Calculated properties

Task: estimate the DFT (r2SCAN) result for Tl2Cd2Te3 [Pnma, No. 62].
Answer: volume per atom 35 Å^3/atom

Task: estimate the DFT (r2SCAN) result for TiBe2CN [P-3m1].
Answer: volume per atom 8 Å^3/atom

Q: What does DFT (r2SCAN) give for GdMgCo4 [F-43m, No. 216]?
A: The volume per atom is 14 Å^3/atom.

Task: estimate the r2SCAN+U result for K2Co2O5 [C2/m, No. 12].
Answer: volume per atom 16 Å^3/atom

Q: What does DFT (PBE) give for TiNb4Al2Si [I4/mcm, No. 140]?
A: The volume per atom is 17 Å^3/atom.

In the lab, AgI (P6mm) shows a volume of 34.45 Å³/atom (diffraction).
Q: What does DFT (r2SCAN) give for rock-salt AgI?
A: The volume per atom is 29 Å^3/atom.

Q: What does DFT (r2SCAN) give for ordered Sr0.5Ca1.5N3 [C2/m, No. 12]?
A: The volume per atom is 16 Å^3/atom.

Task: estimate the DFT (r2SCAN) result for KCuCr2Se4 [C2, No. 5].
Answer: volume per atom 21 Å^3/atom

Task: estimate the DFT (r2SCAN) result for CoCu2Be2 [I4/mmm, No. 139].
Answer: volume per atom 9 Å^3/atom

As measured, NiTa2O6 (P42/mnm) has a volume of 11.33 Å³/atom (diffraction).
Q: What does r2SCAN+U give for NiTa2O6 [P21/c, No. 14]?
A: The volume per atom is 11 Å^3/atom.

Task: estimate the DFT (r2SCAN) result for Ti3TaC4 [C2/m, No. 12].
Answer: volume per atom 10 Å^3/atom

Task: estimate the DFT (PBE) result for Li5OI3 [P4/m, No. 83].
Answer: volume per atom 21 Å^3/atom

Task: estimate the DFT (r2SCAN) result for Li2PbF6 [P-31m, No. 162].
Answer: volume per atom 11 Å^3/atom

Q: What does r2SCAN+U give for LiMnVO5 [R32]?
A: The volume per atom is 12 Å^3/atom.

Q: What does r2SCAN+D4 give for ordered TeI0.5Br0.5 [C2/m, No. 12]?
A: The volume per atom is 38 Å^3/atom.

In experiments on ZnSiO3 (C2/c), the volume is 11.05 Å³/atom (diffraction).
Task: estimate the DFT (PBE) result for ZnSiO3 ilmenite.
Answer: volume per atom 9 Å^3/atom

Q: What does DFT (PBE) give for LaFe3Si [P4/nmm, No. 129]?
A: The volume per atom is 17 Å^3/atom.

Q: What does DFT (PBE) give for KMnSe2 [I-4m2]?
A: The volume per atom is 27 Å^3/atom.

Q: What does r2SCAN+rVV10 give for Cs2BiCuCl6 [R-3m, No. 166]?
A: The volume per atom is 29 Å^3/atom.

Q: What does r2SCAN+rVV10 give for Na2PdI4 [P4/mmm, No. 123]?
A: The volume per atom is 35 Å^3/atom.

Q: What does DFT (r2SCAN) give for Li3Ba2Pt12Ga2 [C2/m] (no spin)?
A: The volume per atom is 17 Å^3/atom.

Q: What does DFT (r2SCAN) give for NiB2 [P6/mmm, No. 191]?
A: The volume per atom is 8 Å^3/atom.

Q: What does r2SCAN+rVV10 give for RhRuF6 [R-3, No. 148]?
A: The volume per atom is 12 Å^3/atom.

When CaB2O4 (Pccn) is measured, the volume is 10.35 Å³/atom (diffraction).
Task: estimate the r2SCAN+rVV10 result for CaB2O4 [C2/c, No. 15].
Answer: volume per atom 11 Å^3/atom